{"formula": "MoSe2", "case": "2D form", "xc": "vdW-DF", "ionization energy [eV]": 5.58}
{"formula": "ZnCdTe2", "sg": "P-4m2", "xc": "PBE", "remark": "doubtful: it includes the strain energy of another functional's geometry", "heat of formation [eV/atom]": -0.43}
{"formula": "InSbTe3", "case": "sheet, two layers, parallel, Te over Sb", "xc": "PBE+D3(BJ)", "remark": "doubtful", "WF [eV]": 4.62}
{"formula": "hexagonal Ba3PBi", "sg": "P6_3/mmc, No. 194", "xc": "PBE+D4", "heat of formation [eV/atom]": -0.86}
{"formula": "hexagonal NbWSe2S2", "sg": "P-6m2, No. 187", "case": "2/2 SL", "xc": "PBE", "remark": "doubtful", "N(E) within ~0.4 eV of EF [states/eV per atom]": 0.416}
{"formula": "HfSe2", "case": "sheet, two layers, parallel, Se over Se", "xc": "PBE", "electron affinity [eV]": 5.03}
{"formula": "cubic LaGaO3", "sg": "Pm-3m, No. 221", "xc": "PBE", "remark": "doubtful: it includes the strain energy of another functional's geometry", "heat of formation [eV/atom]": -2.58}
{"formula": "rhombohedral TaWN", "sg": "R-3m, No. 166", "case": "2/2 SL", "xc": "PET-OMat-S (machine-learned potential)", "cell volume per atom [A^3/atom]": 12.8}
{"formula": "orthorhombic TaNbW4", "sg": "Cmmm, No. 65", "case": "1/1 SL", "xc": "PBEsol", "mean bond length at the Nb site for 8-fold coordination [Å]": 2.776}
{"formula": "Sb2Se2Te", "case": "2D form, 180°-twisted bilayer, Se-on-Te stacking", "xc": "r2SCAN", "remark": "doubtful", "ionization energy [eV]": 4.54}
{"formula": "WSSe", "case": "2D form, 180°-twisted bilayer, Se-on-S stacking", "xc": "PBE+D3(BJ)", "remark": "doubtful", "ionization energy [eV]": 5.77}
{"formula": "trigonal MnFeCo4Ni2", "sg": "P3m1, No. 156", "case": "2/2 SL", "xc": "PBEsol", "magnetic moment per atom [μB/atom]": 1.06}
{"formula": "HfZrCr2C2N2", "sg": "P3m1", "case": "1 + 1 superlattice", "xc": "PW91", "remark": "not the ground state; doubtful: it includes the strain energy of another functional's geometry", "heat of formation [eV/atom]": -0.41}
{"formula": "triclinic Hf2NbWO8", "sg": "P1, No. 1", "case": "1/1 SL", "xc": "MACE-MPA-0 (machine-learned potential)", "bulk elastic modulus [GPa]": 168}
{"formula": "GaBPSb", "sg": "P3m1", "xc": "LDA", "heat of formation [eV/atom]": -0.02}
{"formula": "BiSbTe3", "case": "2D form, bilayer, 180° twist, Te above subsurface Te", "xc": "PBEsol+D3(BJ)", "remark": "doubtful", "ionization energy [eV]": 4.77}
{"formula": "orthorhombic Hf2SiGeO8", "sg": "Cmmm, No. 65", "case": "1/1 SL", "xc": "PBE", "remark": "doubtful: it includes the strain energy of another functional's geometry", "heat of formation [eV/atom]": -2.73}
{"formula": "hexagonal LiScSeS", "sg": "P-6m2, No. 187", "case": "3/3 SL", "xc": "PBEsol", "D_calc [g/cm^3]": 3.085, "mean nearest-neighbour (NN) spacing [Å]": 2.516, "cell parameter a [Å]": 4.434, "lattice parameter c [Å]": 15.46, "mean bond length at the S site for 5-fold coordination [Å]": 2.534, "mean bond length at the Se site for 5-fold coordination [Å]": 2.599}
{"formula": "tetragonal ZrTiN2", "sg": "P4/nmm, No. 129", "case": "4/4 SL", "xc": "PBE", "cell volume per atom [A^3/atom]": 11.0}
{"formula": "monoclinic Pb3CdTe4", "sg": "C2/m, No. 12", "xc": "GFN1-xTB (tight binding)", "cell volume per atom [A^3/atom]": 29.8}
{"formula": "Ga2SeS", "case": "2D form", "xc": "HSEsol", "calculated Eg [eV]": 3.10}
{"formula": "Sc2ZrAs2S2", "sg": "Pmmm", "xc": "PBE", "heat of formation [eV/atom]": -1.36}
{"formula": "tetragonal RhPt", "sg": "P4/mmm, No. 123", "case": "1/1 SL", "xc": "PW91", "cell volume per atom [A^3/atom]": 14.9}
{"formula": "Zn2AsBr", "case": "2D form", "xc": "PBE+D3", "remark": "doubtful", "ionization energy [eV]": 4.12}
{"formula": "WS2", "case": "2D form, bilayer, one layer rotated by 180°, S at the hollow site", "xc": "PBE+D3(BJ)", "electron affinity [eV]": 3.86}
{"formula": "K2SeBr6", "sg": "Fm-3m", "xc": "PBE", "remark": "doubtful", "hole eff. mass (directional harmonic avg.) [mₑ]": 1.167}
{"formula": "BeBrCl", "sg": "Pccm", "case": "2 + 2 superlattice", "xc": "LDA", "cell volume per atom [A^3/atom]": 22.2}
{"formula": "hexagonal Y2In", "sg": "P6_3/mmc, No. 194", "xc": "PBE", "heat of formation [eV/atom]": -0.41}
{"formula": "tetragonal PrTaTe", "sg": "P4/nmm, No. 129", "xc": "PBEsol", "magnetic moment per atom [μB/atom]": 0.75}
{"formula": "HfVO4", "sg": "P-421m", "case": "2 + 2 superlattice", "xc": "PBE", "magnetic moment per atom [μB/atom]": 0.17}
{"formula": "orthorhombic BaAl2Ga2", "sg": "Fmmm, No. 69", "case": "3/3 SL", "xc": "PBEsol", "D_calc [g/cm^3]": 4.910, "mean nearest-neighbour (NN) spacing [Å]": 2.806, "cell parameter a [Å]": 6.381, "unit-cell edge length b [Å]": 10.93, "lattice parameter c [Å]": 19.25, "mean bond length at the Al site for 4-fold coordination [Å]": 2.668}
{"formula": "hexagonal BaAgAs", "sg": "P6_3/mmc, No. 194", "experiment": "a = 4.607, c = 8.915 Å (powder XRD)", "xc": "PBEsol", "cell parameter a [Å]": 4.564, "lattice parameter c [Å]": 8.877, "D_calc [g/cm^3]": 6.638, "mean nearest-neighbour (NN) spacing [Å]": 2.905, "mean bond length at the As site for 3-fold coordination [Å]": 2.635}